Within PBE0@PBE, a neutral Si-on-C antisite (site 1 of 3) in C3Si3N8 in Pm (42-atom cell) is found to have a calculated widest gap near the Fermi level of 4.660 eV and a calculated gap between filled and empty levels of 4.660 eV.
Within PBE, the (010) H-LaBO₃ surface (5.1 Å thick film) is found to have a calculated smallest direct gap of 3.540 eV.
the (010) NbW₃Ti₂C₆ surface in C2/m (4.6 Å thick film) was studied in PBEsol, where its mean distance to the nearest neighbour equals 2.089 Å, its distance between the film's outermost nuclei equals 3.138 Å and its shortest distance between two atoms equals 2.044 Å.
Within PBEsol, Ge₅Si₂C₅ in Pm is found to have a density of states within about 0.4 eV of the Fermi level of 0.087 states/eV per atom.
Within WC, the (100) C54 TiSi₂ surface (4.8 Å thick film) is found to have a density of states within about 0.2 eV of the Fermi level of 0.619 states/eV per atom.
Hf substituting for Zr in ZrCl3 in P63/mcm (16.7% Hf) was studied in LAK, where its density of states within about 0.4 eV of the Fermi level equals 0.193 states/eV per atom.
Within PBEsol, W-site Mo in delta-WN (25% Mo substitution) is found to have a density of states within about 0.4 eV of the Fermi level of 0.502 states/eV per atom.
Within PET-OMAD-S (machine-learned potential), a neutral As-on-Al antisite defect (site 3 of 5) in GaAl₅As₄Sb₂ in P1 (24-atom simulation cell, with respect to the elemental phases) is found to have a formation energy of 1.99 eV.
Within LDA, Se-site As in a sheet of Al₂SeS (1 out of 9) (remark: doubtful) is found to have a net spin moment of the cell of 1 μB.
Within r2SCAN, the (010) TiSi surface in Cmmm (6.2 Å thick film) is found to have a work function of 3.56 eV.
Within r2SCAN, the (110) β-NiH surface (11.7 Å thick film) is found to have a density of states within about 0.2 eV of the Fermi level of 0.487 states/eV per atom.
Within HSE06, Ge₂SeS in Pm is found to have a calculated band gap of 0.62 eV. As measured, Ge2SeS (alloy, Pnma) has a band gap of 1.28 eV (optical absorption).
Within PBE, In₂NAs in P3m1 is found to have a volume of 22.3 Å³/atom.
Within LDA, the (010) GeSc₂SeTe₃ surface in Imm2 (8.7 Å thick film) is found to have a surface energy of 0.46 J/m2.
Within PET-OMat-S (machine-learned potential), Fe3Co2Ni3 in Pm is found to have a shear modulus (Hill average) of 96.05 GPa, a Young's modulus (Hill average) of 212.0 GPa, a highest zone-centre vibration of the computed cell of 299.5 cm⁻¹ and an energy of mixing from Fe3Co5 and Fe3Ni5 in the Amm2 structure of -10.86 meV/atom.
The (100) surface of α-cristobalite SiO2 in P41212 (7.6 Å film) was studied in PBE0@PBE, where its electron affinity equals 1.32 eV. When SiO2 (amorphous) is measured, the electron affinity is 0.9 eV (300 K, approximate).